Simulation summary

HSE gives Hf$_{3}$Si$_{2}$ (space group No. 127) (+1% biaxial strain in the (001) plane) a theoretical VBM–CBM gap of 0.00 eV.

HSE gives YZr$_{2}$Rh$_{3}$ (space group No. 123) a B$_{0}$ of 139 GPa.

HSEsol+SOC predicts that Sr$_{2}$Ru$_{4}$Ge$_{2}$AsP (space group No. 38) has a theoretical VBM–CBM gap of 0.00 eV.

GGA-PBEsol gives Be4IrAl (space group F-43m) an electron effective mass of 0.21 m_e.

r²SCAN gives HfZnAl$_{2}$ (space group No. 139) a basal-plane ρλ of 9.892 10⁻¹⁶ Ω m² and a ρλ along the c-axis of 9.729 10⁻¹⁶ Ω m².

r2SCAN+SOC predicts that Ag$_{3}$Cu$_{2}$ (space group No. 12) has an average volume per atom of 15.0 A^3/atom.

MACE-MPA-0+D3(BJ) (machine-learned potential) predicts that InSbS4 (space group P2/m) (remark: doubtful: it relaxed to a cell whose proportions differ from the given one's by over 8%) has a frequency of the lowest Γ-point optical mode (negative values denote imaginary frequencies) of 74.41 cm^-1.

r²SCAN gives Sr$_{2}$TiPtO$_{6}$ (space group No. 87) (remark: doubtful: two programs disagree under PBEsol) a directionally averaged hole effective mass (harmonic mean) of 1.835 m_e.

r²SCAN gives Al$_{4}$As$_{2}$PSb (space group No. 82) an electron effective mass of 0.29 m_e.

Experiment gives GaTe (C2/m) a volume of 29.94 Å³/atom (diffraction). r2SCAN+D3(BJ)-ATM predicts that GaTe (space group No. 166) has an average volume per atom of 30.7 A^3/atom.

HSE predicts that LuCuSnS$_{3}$ (space group No. 11) has a theoretical VBM–CBM gap of 2.01 eV.

r²SCAN gives ZrNi$_{2}$Si$_{2}$ (space group No. 69) a DOS within ~0.4 eV of E$_{F}$ of 0.578 states/eV per atom.